Simulation summary

Experiment gives ZrS2 (P-3m1) a = 3.66 Å (hP3). HSE06 predicts that 1T-zirconium disulphide has an a-axis length of 3.677 Å and a c lattice constant of 6.598 Å. Experiment gives Sb2O3 (Fd-3m) a = 11.16 Å (D6_1 (cubic), diffraction). vdW-DF2 predicts that Sb<sub>2</sub>O<sub>3</sub> (antimony sesquioxide) [Fd-3m, #227] has an a-axis length of 11.690 Å. Measurements on Ba3Er2P4S16 (Pbcn) find a = 19.078, b = 10.241, c = 12.568 Å (293 K, diffraction, on the paper's own axes). AM05 gives Ba<sub>3</sub>Er<sub>2</sub>P<sub>4</sub>S<sub>16</sub> [Pbcn, #60] an a-axis length of 19.112 Å, a b-axis lattice constant of 10.280 Å and a c lattice constant of 12.568 Å. Measurements on PrFe4P12 (Im-3) find a = 7.815 Å (X-ray diffraction). OFR2 gives filled skutterudite PrFe<sub>4</sub>P<sub>12</sub> an a-axis length of 7.788 Å. In experiments on TiFe (Pm-3m), a = 2.978 Å (bcc, 298 K). HSE06 gives TiFe [Pm-3m] an a-axis length of 3.075 Å. r²SCAN gives Pt2B [P63/mmc] an a-axis length of 2.928 Å and a c lattice constant of 10.333 Å. Experimentally, VIr (Cmmm) has a = 5.791, b = 6.756, c = 2.796 Å (diffraction, on the paper's own axes). r²SCAN gives alpha-VIr an a-axis length of 5.747 Å, a b-axis lattice constant of 6.731 Å and a c lattice constant of 2.811 Å. Experimentally, SrTe (Fm-3m) has a = 6.65 Å (rock salt). r²SCAN+D3 predicts that rock-salt strontium monotelluride [Fm-3m, #225] has an a-axis length of 6.662 Å. Measurements on SrIn2O4 (Pnma) find a = 9.809, b = 3.265, c = 11.449 Å (diffraction, on the paper's own axes). optB88-vdW gives calcium ferrite-type strontium indium oxide an a-axis length of 9.903 Å, a b-axis lattice constant of 3.306 Å and a c lattice constant of 11.599 Å. When Bi2MnTe4 (R-3m) is measured, a = 4.314, c = 40.741 Å. rVV10 gives Bi<sub>2</sub>MnTe<sub>4</sub> (manganese bismuth telluride) [R-3m, #166] an a-axis length of 4.393 Å and a c lattice constant of 41.462 Å. RPBE gives Pb2NbO2(SeO3)2Cl [P21] (remark: it relaxed far from the starting structure) an a-axis length of 9.449 Å, a b-axis lattice constant of 5.599 Å, a c lattice constant of 11.268 Å and a β of 113.73 degrees. In experiments on Na2Ga2GeS6 (Fdd2), a = 12.405, b = 22.73, c = 7.274 Å (293 K, diffraction, on the paper's own axes). rev-vdW-DF2 predicts that Na2Ga2GeS6 [Fdd2] has an a-axis length of 12.646 Å, a b-axis lattice constant of 22.614 Å and a c lattice constant of 7.264 Å. In the lab, Sr2Bi2O5 (Pnma) shows a = 14.307 Å (powder XRD, on the paper's own axes). SCAN predicts that Sr2Bi2O5 [Pnma] has an a-axis length of 14.283 Å, a b-axis lattice constant of 6.170 Å and a c lattice constant of 7.630 Å. Experiment gives LaNi5 (P6/mmm) a = 5.014 Å. r²SCAN+D3 gives CaCu5-type LaNi5 [P6/mmm] an a-axis length of 4.929 Å and a c lattice constant of 3.920 Å. In the lab, ZrSi (Pnma) shows a = 6.968, b = 3.778, c = 5.291 Å (diffraction, on the paper's own axes). PBE predicts that alpha-ZrSi [Pnma] has an a-axis length of 7.023 Å, a b-axis lattice constant of 3.800 Å and a c lattice constant of 5.323 Å. BEEF-vdW predicts that inverse spinel magnesium ferrite [Imma, #74] has an a-axis length of 5.964 Å, a b-axis lattice constant of 6.019 Å and a c lattice constant of 8.414 Å. As measured, Cs2Sb (Pnma) has a = 15.985, b = 6.319, c = 10.995 Å (diffraction, on the paper's own axes). HSE06 gives Cs2Sb [Pnma] (remark: it relaxed far from the starting structure) an a-axis length of 16.527 Å, a b-axis lattice constant of 6.522 Å and a c lattice constant of 11.141 Å. Experimentally, Tb4GaSbS9 (Aea2) has a = 13.53, b = 13.85, c = 14.05 Å (293 K, diffraction, on the paper's own axes). HSEsol gives Tb4GaSbS9 [Aea2] an a-axis length of 13.384 Å, a b-axis lattice constant of 13.695 Å and a c lattice constant of 13.974 Å. revTPSS predicts that K2AgIn3Se6 [C2/c] has an a-axis length of 11.771 Å, a b-axis lattice constant of 11.765 Å, a c lattice constant of 21.549 Å and a β of 98.13 degrees. In experiments on RuSe2 (Pa-3), a = 5.933 Å (pyrite). PBEsol gives RuSe2 [Pa-3] an a-axis length of 5.917 Å. In experiments on GaBO3 (R-3c), a = 4.566, c = 14.176 Å (single crystal, 100 K, single-crystal X-ray diffraction). vdW-DF3-opt2 gives calcite-type gallium orthoborate [R-3c, #167] an a-axis length of 4.607 Å and a c lattice constant of 14.239 Å. Measurements on GeS (Pnma) find a = 10.47, b = 3.641, c = 4.297 Å (diffraction, on the paper's own axes). revTPSS predicts that orthorhombic germanium(II) sulfide [Pnma, #62] has an a-axis length of 10.428 Å, a b-axis lattice constant of 3.668 Å and a c lattice constant of 4.234 Å. As measured, Fe4N (Pm-3m) has a = 3.79 Å (cubic). PBE predicts that gamma′-Fe4N [Pm-3m] has an a-axis length of 3.788 Å. When Ba2GdInTe5 (Cmc21) is measured, a = 4.501, b = 20.064, c = 14.078 Å (153 K, diffraction, on the paper's own axes). vdW-DF3-opt2 gives Ba2GdInTe5 [Cmc21] an a-axis length of 4.557 Å, a b-axis lattice constant of 20.147 Å and a c lattice constant of 14.069 Å.